{"formula": "TiWRu2", "sg": "P4/mmm", "xc": "GGA-PBEsol", "calculated density [g/cm³]": 12.57, "average nearest-neighbor distance [Å]": 2.625, "length of lattice vector a [Å]": 2.949, "c [Å]": 6.590, "avg. NN distance at the W site (14 neighbors) [Å]": 2.871}
{"formula": "vacancy-ordered double perovskite Rb2SnBr6", "sg": "Fm-3m", "xc": "GGA-PBE", "calculated density [g/cm³]": 3.839, "average nearest-neighbor distance [Å]": 2.926, "length of lattice vector a [Å]": 11.00, "avg. NN distance at the Sn site (6 neighbors) [Å]": 2.651, "lab value": "a = 10.64 Å"}